beta-Si3N4 in P6_3/m, -2.4% axial strain in the [0001] direction by PBEsol (remark: without LO-TO splitting) => highest zone-center phonon frequency 1064 cm-1; vs expt.: unstrained Si3N4 (P63/m): highest zone-centre phonon = 1047 cm⁻¹ (Raman)
tetragonal TlNa2PTe4 in I-42m by SevenNet-l3i5 (machine-learned potential) (remark: doubtful: it relaxed to a cell whose proportions differ from the given one's by over 8%; without LO-TO splitting) => highest zone-center phonon frequency 334 cm-1
NaAuSe2 in C2/m by MACE-MPA-0 (machine-learned potential) (remark: without LO-TO splitting) => highest zone-center phonon frequency 207 cm-1; vs expt.: NaAuSe2 (P21/c): highest zone-centre phonon = 236 cm⁻¹ (powder, far-IR absorption)
La2TiZnTa2O2 in P-4m2 by SevenNet-l3i5 (machine-learned potential) (remark: without LO-TO splitting) => highest zone-center phonon frequency 421 cm-1
orthorhombic SbGaS2Se in Cmc2_1 by MACE-MPA-0+D3(BJ) (machine-learned potential) (remark: without LO-TO splitting) => highest zone-center phonon frequency 336 cm-1
monoclinic Nb3TaN4 in P2_1/m by SevenNet-l3i5 (machine-learned potential) (remark: without LO-TO splitting) => highest zone-center phonon frequency 575 cm-1
rhombohedral Zn5HgS4Te2 in R3 by Stillinger-Weber (force field) (remark: without LO-TO splitting) => highest zone-center phonon frequency 432 cm-1
rock-salt KF by PBEsol (remark: without LO-TO splitting) => highest zone-center phonon frequency 181 cm-1; vs expt.: highest zone-centre phonon = 185.8 cm⁻¹
rhombohedral In4HgSb4Te in R3m by MACE-MPA-0 (machine-learned potential) (remark: without LO-TO splitting) => highest zone-center phonon frequency 172 cm-1
trigonal Hg3PbSSe3 in P3m1 by PET-OMAD-S (machine-learned potential) (remark: without LO-TO splitting) => highest zone-center phonon frequency 188 cm-1
α-NbO2 in I4_1/a, +0.5% (001) biaxial strain by PBEsol (remark: without LO-TO splitting) => highest zone-center phonon frequency 739 cm-1
tetragonal GaInLi2S4 in I-42m by PET-MAD-S 1.6+D3(BJ) (machine-learned potential) (remark: without LO-TO splitting) => highest zone-center phonon frequency 408 cm-1